At the PBEsol+SOC level, ordered Mg0.25Zn0.75Se0.25Te0.75 in Pmm2 shows a theoretical smallest direct gap of 0.965 eV.
At the PET-OMat-S (machine-learned potential) level, Sr3BrCl5 in Amm2 shows a bulk modulus of 24 GPa.
According to optB88-vdW, HgPbSe2 in P3m1 has a hole mass (harmonic mean over directions) of 0.702 m_e.
At the mTASK level, Co2Pt3Cu in P4/mmm shows a theoretical band gap of 0.00 eV.
According to PBEsol+DMFT, V3Te in Pm-3n has a largest lasting moment of a d shell in the paramagnet of 0.164 μB, a largest instantaneous moment of a d shell of 1.902 μB and a mass enhancement of the quasiparticles of 1.289.
According to PET-OMAD-S+D3(BJ) (machine-learned potential), AlInCuLiS4 in I-4 has a bulk modulus of 65 GPa.
According to AM05, MnFePtNi3 in P4mm has a net magnetic moment of 1.36 μB per atom.
According to DFT (r2SCAN), Al3NPAs in Imm2 (-0.5% strain applied along the [010] axis) has a lowest optical phonon at the zone centre (negative if imaginary) of 112.5 cm⁻¹, a mean lattice thermal conductivity at 300 K of 26.00 W/(m K) and a mean lattice thermal conductivity at 300 K with a single isotope of each element of 26.00 W/(m K).
According to DFT (r2SCAN), TiCs2Se3 in Cmcm has a volume of 35.4 Å³ per atom.
At the PET-MAD-S 1.6 (machine-learned potential) level, Al3ScC3 in P6_3/mmc shows a volume of 11.6 Å³ per atom. As measured, it has a volume of 11.68 Å³/atom (diffraction).
At the DFT-PBEsol level, ordered Sn0.5Ge3.5C in I-4m2 shows a density of states within about 0.2 eV of the Fermi level of 0.151 states/eV per atom.
According to rVV10, ordered Sb2Se2Te0.5S0.5 in P2/m has a volume of 28.6 Å³ per atom.